Computed values

MgCN2 (P63/mmc), +2.25% shear strain between [1-100] and [0001]; OFR2; energy relative to the unstrained cell -0.030 meV/atom; shear stress 0.034 GPa
Al1 Ge5 Ni4 Pt2 (I4/mmm, #139); PBEsol; energy of formation -0.21 eV per atom
P-Ti3AlC; HSEsol; density of states within about 0.4 eV of the Fermi level 0.450 states/eV per atom
As1 Au2 Ni2 P1 (P4mm, #99); r2SCAN; resistivity times mean free path, ρλ (along c) 10.61 10⁻¹⁶ Ω m²
C1 Mg2 (Fm-3m, #225), +2.25% biaxial strain parallel to (110); LDA; energy relative to the unstrained cell 9.172 meV/atom; mean in-plane stress, positive in tension 4.873 GPa
As1 In6 P5 (C222, #21); r2SCAN; computed band gap 0.86 eV
Al2 Au2 Sr1 (I4/mmm, #139); WC; energy of formation -0.68 eV per atom
Co1 Pd8 (I4/mmm, #139); PET-OMat-S (machine-learned potential); elastic constant C44 78.01 GPa; Poisson's ratio (Hill average) 0.354; longitudinal speed of sound in a polycrystal 4.476 km/s; transverse speed of sound in a polycrystal 2.128 km/s; elastic Debye temperature 289.6 K
As2 Ba1 Ti1 (P63/mmc, #194), +1.2% biaxial strain parallel to (0001); r2SCAN; density of states within about 0.2 eV of the Fermi level 0.249 states/eV per atom; energy relative to the unstrained cell 2.379 meV/atom; mean in-plane stress, positive in tension 1.256 GPa
Ba1 Ca2 O3 (Immm, #71); PBEsol; volume 16.0 Å³ per atom
Cd1 In1 Ir1 Rh1 (F-43m, #216); LDA+SOC; density of states within about 0.2 eV of the Fermi level 0.341 states/eV per atom; mean Fermi velocity 6.531 10⁵ m/s; shear modulus (Hill average) 71.80 GPa; Young's modulus (Hill average) 192.4 GPa; elastic constant C11 249.5 GPa; elastic constant C12 175.5 GPa
Cd2 La1 S3 (P-3m1, #164); r2SCAN; energy of formation -1.23 eV per atom
Ge1 O8 Si1 Zr2 (I-4, #82); N12; volume 9.9 Å³ per atom
MnFe (P4/mmm); LDA (remark: doubtful); energy of mixing from Fe and Mn in the Fm-3m structure -33.07 meV/atom
Hg1 Mg2 S1 Te3 Zn1 (Cm, #8); PBEsol; hole mass (harmonic mean over directions) 0.279 m_e; shear modulus (Hill average) 15.56 GPa; Young's modulus (Hill average) 41.78 GPa; highest zone-centre vibration of the computed cell 327.5 cm⁻¹; energy of mixing from Mg2HgZnS4 and Mg2HgZnTe4 in the I-42m structure 16.54 meV/atom; Poisson's ratio (Hill average) 0.342
Al2 O3 (C2/m, #12); rev-vdW-DF2; computed smallest direct gap 4.750 eV [experiment: Al2 O3 (R-3c): band gap = 8.8 eV]